{"formula": "Al4P3As", "sg": "Amm2", "case": "-3.6% biaxial strain in the (001) plane, other dimensions held", "xc": "DFT-LDA", "computed Eg (direct) [eV]": 1.188}
{"formula": "MgGeN2 (magnesium germanium nitride)", "sg": "Pna2_1", "case": "fixed MgSiN2 cell", "xc": "HSE06@PBE", "computed Eg (direct) [eV]": 4.896, "experimental value": "MgGeN2 (Pna21): band gap = 4.28 eV (film, optical transmittance)"}
{"formula": "scandium lead tin oxide (Sc2PbSnO6)", "sg": "Pmn2_1", "xc": "GGA-PBE", "computed Eg (direct) [eV]": 2.124}
{"formula": "CdPbSSe", "sg": "R3m", "case": "under biaxial strain of -2% in the (10-10) plane", "xc": "r²SCAN", "computed Eg (direct) [eV]": 1.240}
{"formula": "ordered ScGa0.5Al0.5O3", "sg": "R3", "xc": "GGA-PBE", "computed Eg (direct) [eV]": 4.653}
{"formula": "ordered Ga0.25Al0.75N", "sg": "P3m1", "case": "under biaxial strain of -1% in the (0001) plane", "xc": "HSE06@PBE", "computed Eg (direct) [eV]": 4.757, "experimental value": "Ga0.25Al0.75N (alloy, wurtzite, P63mc): band gap = 5.25 eV (film, 300 K, deep-UV photoluminescence)"}
{"formula": "alpha-germanium telluride", "sg": "R3m", "case": "(0001)-plane biaxial strain: +2%, cell clamped out of plane", "xc": "GW (G₀W₀@PBE)", "computed Eg (direct) [eV]": 0.629}
{"formula": "scandium gallium oxide (ScGaO3)", "sg": "R32", "case": "fixed InGaO3 cell", "xc": "r²SCAN", "computed Eg (direct) [eV]": 4.076}
{"formula": "α-quartz silica", "sg": "P3_121", "case": "under biaxial strain of -1% in the (0001) plane", "xc": "HSE06@PBE", "computed Eg (direct) [eV]": 7.877, "experimental value": "unstrained SiO2 (P42/mnm): optical gap = 8.75 eV (single crystal, 290 K, optical absorption threshold)"}
{"formula": "8H-SiC", "sg": "P63mc", "case": "-1.6% uniaxial strain along [1-100]", "xc": "GGA-PBE", "computed Eg (direct) [eV]": 2.812, "experimental value": "unstrained SiC (cubic, F-43m): smallest direct gap = 6.0 eV (300 K)"}
{"formula": "otavite (cadmium carbonate)", "sg": "R-3c", "xc": "GW (G₀W₀@PBE)", "computed Eg (direct) [eV]": 5.524}
{"formula": "InSbNi2O6", "sg": "R3", "case": "-3% biaxial strain in the (0001) plane", "xc": "GGA-PBEsol", "remark": "doubtful", "computed Eg (direct) [eV]": 0.275}
{"formula": "2H-WSSe", "sg": "P63mc", "xc": "HSE", "computed Eg (direct) [eV]": 2.303, "experimental value": "WSSe (alloy, P63/mmc): optical gap = 1.77 eV (1 layer, micro-photoluminescence peak)"}
{"formula": "β-GaAlO3", "xc": "GLLB-SC", "computed Eg (direct) [eV]": 5.929, "experimental value": "GaAlO3 (alloy, R-3c): band gap = 6.45 eV (film, XPS energy-loss onset)"}
{"formula": "Sc2CdS4 thiospinel", "xc": "HSE", "computed Eg (direct) [eV]": 2.000, "experimental value": "optical gap = 2.3 eV (spinel, optical absorption)"}
{"formula": "BeZn3S4", "sg": "P3m1", "xc": "SCAN", "computed Eg (direct) [eV]": 3.227}